{"formula": "AsSiW", "sg": "P4/nmm", "xc": "GGA-PBEsol", "bulk modulus B0 [GPa]": 186}
{"formula": "A7 antimony", "case": "(0001) biaxial strain, ε = +1%", "xc": "GGA-PBE", "remark": "doubtful", "electronic density of states near the Fermi level (within about 0.2 eV) [states/eV per atom]": 0.054}
{"formula": "ZrSnS3Se", "sg": "P3m1", "case": "at 4.5 GPa", "xc": "PBE+D3(BJ)", "volume per atom [Å3/atom]": 20.8}
{"formula": "AgIn2LiS4", "sg": "I-4", "xc": "PET-OMAD-S (machine-learned potential)", "bulk modulus B0 [GPa]": 46}
{"formula": "ordered Ga0.75Al0.25Te0.125Se0.875", "sg": "P3m1", "case": "(10-10) biaxial strain, ε = +1%", "xc": "r²SCAN", "calculated bandgap energy [eV]": 0.79}
{"formula": "SnSi3", "sg": "R3m", "xc": "GGA-PBE", "frequency of the lowest Γ-point optical mode (negative values denote imaginary frequencies) [cm^-1]": 80.95}
{"formula": "3R-MoSSe", "sg": "R3m", "xc": "PBE+D3(BJ)", "E_f [eV per atom]": -0.84}
{"formula": "CHfN3Zr3", "sg": "R3m", "xc": "PET-OMat-S (machine-learned potential)", "frequency of the lowest Γ-point optical mode (negative values denote imaginary frequencies) [cm^-1]": 94.64}
{"formula": "CoCuIn2Li4", "sg": "R3m", "case": "(11-20) biaxial strain, ε = +1.5%", "xc": "GGA-PBEsol", "electronic density of states near the Fermi level (within about 0.2 eV) [states/eV per atom]": 0.530, "spin polarisation of the electronic states near the Fermi level [%]": -15.52, "maximum local spin moment [Bohr magnetons]": 0.299, "E_strained − E_unstrained [meV atom⁻¹]": 2.414, "half-trace of the in-plane stress tensor (compression negative) [GPa]": 1.734}
{"formula": "ordered InGa0.5Al0.5O3", "sg": "R3", "xc": "MACE-MPA-0 (machine-learned potential)", "volume per atom [Å3/atom]": 11.2}
{"formula": "ordered Mg0.25Cd0.25Zn0.5O", "sg": "Amm2", "xc": "GGA-PBE", "largest Zn–ligand distance in the first coordination shell [Å]": 2.072}
{"formula": "LaLuO6Sc2", "sg": "P-3m1", "case": "(0001) biaxial strain, ε = +1%", "xc": "CHGNet 0.3.0 (machine-learned potential)", "E_strained − E_unstrained [meV atom⁻¹]": 1.713, "half-trace of the in-plane stress tensor (compression negative) [GPa]": 1.937}
{"formula": "Y4Sb2S3", "sg": "P-43m", "xc": "r2SCANh", "calculated lowest direct band-gap energy E_dir [eV]": 0.589}
{"formula": "ordered Cd0.2Hg0.8Se0.2Te0.8", "sg": "R-3m", "xc": "r2SCAN+D3(BJ)", "remark": "doubtful", "electronic density of states near the Fermi level (within about 0.2 eV) [states/eV per atom]": 0.474}
{"formula": "ordered Sn0.875Ge0.125O", "sg": "Cm", "xc": "rev-vdW-DF2", "E_f [eV per atom]": -1.31}
{"formula": "MoNTi", "sg": "R3m", "case": "in the unit cell of TiMoC", "xc": "GGA-PBE", "average nearest-neighbor distance ⟨dNN⟩ [Å]": 2.107, "average N-site bond length (6 nearest neighbors) [Å]": 2.114}
{"formula": "NbSe2Te2W", "sg": "P3m1", "case": "(0001) biaxial strain, ε = +0.8%", "xc": "rev-vdW-DF2", "volume per atom [Å3/atom]": 24.1}
{"formula": "beta-germanium tetrabromide", "case": "at p = 2 GPa", "xc": "DFT-LDA", "remark": "doubtful", "electron effective mass [m0]": 0.90}
{"formula": "cubic lanthanum aluminate", "sg": "Pm-3m", "case": "(111) biaxial strain, ε = -2.4%", "xc": "rSCAN", "remark": "doubtful", "hole effective mass (harmonic mean over directions) [m0]": 0.907}
{"formula": "BiCu3S3", "sg": "R-3", "case": "(0001) biaxial strain, ε = -1.6%", "xc": "GGA-PBE", "calculated lowest direct band-gap energy E_dir [eV]": 0.745, "experiment": "BiCu3S3 (P212121): smallest direct gap = 1.18 eV (film, 80 K, optical absorption onset)"}
{"formula": "MgZnO2", "sg": "R-3m", "case": "-2% biaxial strain in the (0001) plane", "xc": "GGA-PBE", "electron effective mass [m0]": 0.27}
{"formula": "tin dioxide (SnO2)", "case": "two-dimensional structure", "xc": "PBE0@PBE", "calculated lowest direct band-gap energy E_dir [eV]": 5.622}
{"formula": "calcium metavanadate (CaV2O6)", "sg": "Fm-3m", "xc": "GGA-PBEsol", "remark": "doubtful: it includes the strain energy of another functional's geometry", "E_f [eV per atom]": -2.50, "experiment": "CaV2O6 (C2/m): formation enthalpy = -2335.5 kJ/mol (298 K)"}
{"formula": "thallium (Tl)", "sg": "P63/mmc", "xc": "GGA-PBEsol", "elastic modulus C13 [GPa]": 29.41, "elastic modulus C33 [GPa]": 64.44, "elastic modulus C44 [GPa]": 9.87, "Hill-averaged Poisson ratio": 0.419, "experiment": "C13 = 29 GPa (hexagonal, single crystal, 298 K, adiabatic), C33 = 52.8 GPa (single crystal, 300 K), C44 = 7.3 GPa (hcp, 300 K), Poisson's ratio = 0.45 (polycrystal, 295 K)"}
{"formula": "In2GaAlS6", "sg": "P-6m2", "case": "at 2 GPa", "xc": "GGA-PBEsol", "electron effective mass [m0]": 0.11}
{"formula": "CMoNbSi", "sg": "R3m", "case": "(11-20) biaxial strain, ε = -2.4%", "xc": "r²SCAN", "lattice strain perpendicular to the (11-20) planes [%]": 3.140}
{"formula": "AuS3Sb", "sg": "R3c", "case": "at p = 0.5 GPa", "xc": "r2SCAN+D4", "calculated bandgap energy [eV]": 0.00}
{"formula": "iron palladium (FePd)", "sg": "P63/mmc", "case": "(0001) biaxial strain, ε = +2%", "xc": "GGA-PBE", "electronic density of states near the Fermi level (within about 0.2 eV) [states/eV per atom]": 0.847, "Fermi-surface average of vF [10⁵ m/s]": 3.466, "spin polarisation of the electronic states near the Fermi level [%]": -65.83, "maximum local spin moment [Bohr magnetons]": 3.013, "experiment": "unstrained FePd (CuAu (L1_0) type, ordered, P4/mmm): ordered moment = 2.9 μB (for Fe, extrapolated to 0 K, neutron diffraction and magnetization)"}
{"formula": "CGeSn2", "sg": "P3m1", "xc": "PET-OMAD-S (machine-learned potential)", "bulk modulus B0 [GPa]": 73}
{"formula": "kesterite-type CZTSe", "case": "at p = 1 GPa", "xc": "GGA-PBE", "a [Å]": 5.736, "unit-cell edge length c [Å]": 11.46, "ρ_calc [g/cm3]": 5.523, "average nearest-neighbor distance ⟨dNN⟩ [Å]": 2.455, "smallest first-neighbour distance of zinc [Å]": 2.479, "largest Zn–ligand distance in the first coordination shell [Å]": 2.479, "experiment": "Cu2ZnSnSe4 (I-4) at ambient pressure: a = 5.695, c = 11.342 Å (295 K, neutron powder Rietveld refinement); Cu2ZnSnSe4 (tetragonal, I-4) at ambient pressure: density = 5.62 g/cm³ (experimental)"}
{"formula": "CuGaO8W2", "sg": "C2/c", "case": "(100) biaxial strain, ε = -2%", "xc": "PET-MAD-S 1.6 (machine-learned potential)", "E_strained − E_unstrained [meV atom⁻¹]": 6.595, "half-trace of the in-plane stress tensor (compression negative) [GPa]": -4.947}
{"formula": "Co3MoRu3Ti", "sg": "P4mm", "xc": "MACE-MPA-0 (machine-learned potential)", "Voigt–Reuss–Hill shear modulus [GPa]": 99.96, "E_Hill [GPa]": 261.7, "elastic modulus C11 [GPa]": 318.2, "elastic modulus C12 [GPa]": 168.9, "elastic modulus C13 [GPa]": 192.1, "elastic modulus C33 [GPa]": 313.4}